Computed values

formula  symmetry  system  theory  remark  result  observed
Nb₄VGa₃ (101) surface  I4/mcm, tetragonal  film thickness 4.4 Å  DFT-HSE06  -  calculated bandgap 0.0 eV  -
Au₄Al (001) surface  P2₁3, cubic  film thickness 10.4 Å  DFT-PBEsol  -  work function 4.9 eV  -
YCoGe2  Cmcm  (001) surface, 4.1 Å film  SOGGA  doubtful: it includes the strain energy of another functional's geometry  surface energy γ 1.5 J m⁻²  -
HfTiGe2O8  Pm  N substituting for O (site 7 of 8), 1 in 32  DFT-r2SCAN  -  calculated largest eigenvalue gap in the neighborhood of the Fermi level 2.098 eV; calculated HOMO-LUMO energy gap ΔEHL 2.098 eV  -
CoNbGe2  P4/nmm  (100) surface, 3.7 Å film  DFT-HSE06  doubtful: it includes the strain energy of another functional's geometry  surface energy γ 1.8 J m⁻²  -
Hf₂Nb₂TiC₅  R3m, rhombohedral  point defect W_{Ti}, substitution level 1/4  vdW-DF2  -  density of states within about 0.4 eV of the Fermi energy 0.302 states/eV per atom  -
TaNb2Al9  C2/m  (100) surface, 8.6 Å film  DFT-PBEsol  -  density of states within about 0.2 eV of the Fermi energy 0.810 states/eV per atom  -
CdZn₅S₂Se₄  P3m1, trigonal  point defect P_{Se} (site 1 of 4), substitution level 1/12  PET-OMAD-S (machine-learned potential)  -  substitutional energy 1.6 eV  -
MgHf2Ti3Ni6  Immm  -  DFT-r2SCAN  -  density of states within about 0.4 eV of the Fermi energy 0.813 states/eV per atom; mixing enthalpy with respect to Immm MgTi₅Ni₆ and Immm MgHf₅Ni₆ -1.621 meV atom⁻¹  -
ordered CdS₀.₈Se₀.₂ (100) surface  I4̄, tetragonal  film thickness 13.9 Å  DFT-HSE06  -  calculated Eg^dir 1.791 eV  -
ordered Cd₀.₄Zn₀.₆S₀.₆Se₀.₄  Cm, monoclinic  point defect V_{Cd} (q = 0) (next to 1 S and 3 Se), 30-atom supercell  DFT-r2SCAN  doubtful: the moment doesn't fit the electron count, so bands are partly filled on this k-mesh  total spin magnetic moment of the cell 0.901 μ_B; largest local magnetic moment (spin contribution) 0.116 μ_B  -
Cs₂AgPbCl₆  I4/m, tetragonal  -  optPBE-vdW  -  density of states within about 0.4 eV of the Fermi energy 0.155 states/eV per atom  -
ordered InAs₀.₂Sb₀.₈ (100) surface  I4̄, tetragonal  film thickness 20.3 Å  DFT-HSE06  -  ionization potential 4.5 eV  -
SmCuSi  P6₃/mmc, hexagonal  -  DFT-PBEsol  -  atomic volume 20 Å³/atom  volume = 19.39 Å³/atom (diffraction)
La₂TaN₃O  Immm, orthorhombic  -  HISS  doubtful  me* 0.30 m_0  -
Hf₃Cu₆Ga₅  C2/m, monoclinic  point defect V_{Ga} (q = 0) (8-fold site), 28-site supercell, all Δμ = 0 relative to the elemental phases  DFT-r2SCAN  -  E_f 2.4 eV  -
Sr2P2O7  C2/m  -  SevenNet-0+D3(BJ) (machine-learned potential)  -  formation enthalpy -2.9 eV per atom  -
VAl12  Im-3  -  DFT-HSE06  -  density of states within about 0.4 eV of the Fermi energy 0.415 states/eV per atom  -
TaRhCo₄  F4̄3m, cubic  -  rVV10  -  density of states within about 0.4 eV of the Fermi energy 1.382 states/eV per atom; spin polarization around the Fermi energy -55.60 %; largest local magnetic moment (spin contribution) 1.420 μ_B  -
ordered Zr₀.₅Ti₀.₅As  P6₃mc, hexagonal  -  GAM  -  density of states within about 0.2 eV of the Fermi energy 0.384 states/eV per atom  -
La₂Pt₂Au  P4/mbm, tetragonal  point defect Au_{La} (q = 0), 30-atom supercell  DFT-r2SCAN  -  density of states within about 0.4 eV of the Fermi energy 0.454 states/eV per atom  -
BaPdO3  P63mc  -  SevenNet-l3i5 (machine-learned potential)  -  G_VRH 21.98 GPa; aggregate Young's modulus Y (VRH) 59.38 GPa; elastic tensor component C11 103.0 GPa; elastic tensor component C12 41.62 GPa; elastic tensor component C13 36.62 GPa; elastic tensor component C33 172.9 GPa  -
ordered MgAs₀.₅P₃.₅  P1, triclinic  -  r2SCANh  -  calculated bandgap 1.1 eV  -
Cu₂FeGe₃  Cmmm, orthorhombic  -  DFT-r2SCAN  -  atomic volume 15 Å³/atom  -